Computed values

Calculations on AlB2-type hafnium diboride with r2SCAN+rVV10 yield an atomic volume of 9.8 Å3/atom. Measurements on it find a volume of 9.90 Å³/atom (diffraction).
With GGA-PBE, we obtain for SnGeSi2O8 (Pmmm) a calculated energy gap of 2.17 eV.